Simulation summary

GGA-PBE predicts that Si2Zr (Cmcm, No. 63) ((001)-plane biaxial strain: +2.4%) has a cell parameter a of 3.794 Å, a lattice constant b of 15.15 Å, a c lattice constant of 3.631 Å, a D_calc of 4.689 g/cm³, an average nearest-neighbor distance of 2.598 Å and a min. Zr–1NN distance of 2.748 Å. Experimentally, Si2Zr (Cmcm) has a = 3.697, b = 14.74, c = 3.666 Å (powder, Debye-Scherrer X-ray diffraction, on the paper's own axes). Experimentally, unstrained Si2Zr (orthorhombic, Cmcm) has a density of 4.88 g/cm³ (theoretical density). PBE+D3(BJ) predicts that AlB7N8 (Cmm2, No. 35) (-1.5% [100] uniaxial strain) has a cell parameter a of 5.109 Å, a lattice constant b of 12.94 Å, a c lattice constant of 4.499 Å, a D_calc of 2.397 g/cm³, an average nearest-neighbor distance of 1.463 Å and a min. Al–1NN distance of 1.679 Å.